{"formula": "ZrN (zirconium mononitride)", "sg": "P63/mmc", "case": "-0.5% [0001] uniaxial strain", "xc": "PBEsol", "remark": "doubtful", "mean Fermi velocity [10⁵ m/s]": 4.777}
{"formula": "B1 magnesium sulphide", "xc": "PET-MAD-S 1.6+D3(BJ) (machine-learned potential)", "volume [Å³ per atom]": 17.3, "expt.": "volume 17.61 Å³/atom (diffraction)"}
{"formula": "TiO2 (titania)", "sg": "P6222", "xc": "PBE", "mean electron mass [electron masses]": 1.19, "expt.": "TiO2 (anatase, I41/amd): electron mass 1 m_e (single crystal)"}
{"formula": "ordered Hf0.75Ti0.25N", "sg": "Pm-3m", "case": "(111) in-plane biaxial strain of +2%", "xc": "PBEsol", "volume [Å³ per atom]": 11.2}